Simulation summary

LiH₃NCl [P2₁, #4] by MACE-MPA-0+D3(BJ) (machine-learned potential) -> formation energy -1.03 eV/atom [experimental value: LiH3NCl (phase not stated): formation enthalpy -121.1 kcal/mol (single crystal)]
Ni₅CoCu₄Bi₂ [Cm, #8] by DFT (r2SCAN) (remark: doubtful: it relaxed to a cell whose proportions differ from the given one's by over 8%) -> volume 13.3 Å³/atom
Cs₂NaZnF₆ [Fm3̄m, #225], -0.5% equibiaxial strain in (111) by PET-OMAD-S (machine-learned potential) -> volume 16.1 Å³/atom
Mn₂CrIr₂CuGa₂ [P4̄m2, #115] by v2-sregTM (remark: doubtful) -> computed band gap 0.00 eV
AuCl3 [P21/c] by r2SCAN+D3(BJ) -> volume 25.9 Å³/atom [experimental value: volume 26.81 Å³/atom (diffraction)]
Sc2CoAs [Amm2], +2.4% biaxial strain in the (010) plane by hybrid DFT (HSE06) -> computed band gap 0.00 eV
scheelite-type CaMoO₄ [I4₁/a, #88], +2.25% [110]/[001] shear strain by hybrid DFT (HSE06) -> computed band gap 5.05 eV [experimental value: unstrained CaMoO4 (tetragonal scheelite, I41/a): band gap 3.79 eV (powder, UV-vis diffuse reflectance)]
C3H6N8 [P-1], at 0.5 GPa by r2SCAN+D3(BJ) (remark: without LO-TO splitting) -> highest zone-center phonon 3525 cm-1
FeNi₆Ge [P4/mmm, #123], +1.6% strain applied along the [001] axis by DFT (LDA) -> density of states within about 0.2 eV of the Fermi level 0.799 states/eV per atom, spin polarisation near the Fermi level -33.56 %, largest spin moment on one atom 2.769 μB
D022 VNi3 [I4/mmm] by hybrid DFT (HSE06) -> computed band gap 0.00 eV
In₃Te₂S₂ [C2/m, #12] by DFT (r2SCAN) -> mean distance from the In site to its 6 nearest neighbours 2.863 Å
WMo₄Ge₃ [I4/mcm, #140] by DFT-PBEsol -> formation energy -0.12 eV/atom